First-principles data

YRh3(11-22) surface [P63/mmc, No. 194]; DFT-r2SCAN; specific surface energy: 2.1 J/m2
Zr2Ta4C5 [C2/m]; DFT-r2SCAN; mean atomic volume: 13 Å³/atom
Ra3AcHf2Zr2O12 [Pn-3m, No. 224], neutral vacant O site (Vac_O); DFT-r2SCAN; change in net magnetic moment per vacancy: 0.00 μB
Zn5S3F4 [P-4m2, No. 115]; r2SCAN+rVV10; modulus of rigidity: 20 GPa; modulus of elasticity: 56 GPa
NaMnAs [P4/nmm]; DFT-r2SCAN; mean atomic volume: 20 Å³/atom; vs observed: volume 20.87 Å³/atom (diffraction)
CaLa2Al2TiO9 [P3c1, No. 158], Ag interstitial (Ag_i); the study of a defect (r2SCAN, against HSE06's band edges); formation energy of the defect with the Fermi level at mid-gap, under growth conditions that favour it: 5.97 eV; silver interstitial defect formation energy relative to the pure element, with the Fermi level at midgap: 5.97 eV
NiTh2N3(001) surface [Immm, No. 71]; r2SCAN+rVV10; specific surface energy: 1.6 J/m2
CaLaYHfCON2 [P4/nmm]; DFT-r2SCAN; compression modulus: 140 GPa
TlTaF6 [P2/c, No. 13]; r2SCANh; mean atomic volume: 17 Å³/atom
CsYSe2 [P63/mmc, No. 194]; DFT-HSE06; theoretical smallest direct gap: 3.52 eV; theoretical band gap including spin-orbit coupling: 2.59 eV
GaGeTe [R-3m]; r2SCAN+D4; crystallographic density D_x: 5.37 g/cm^3; energy above the convex hull of competing phases: -3 meV/atom; vs observed: density 5.46 g/cm³ (rhombohedral, calculated from lattice parameters, X-ray)
TaNbCu2Al2(001) surface [Amm2, No. 38]; DFT-r2SCAN; specific surface energy: 2.4 J/m2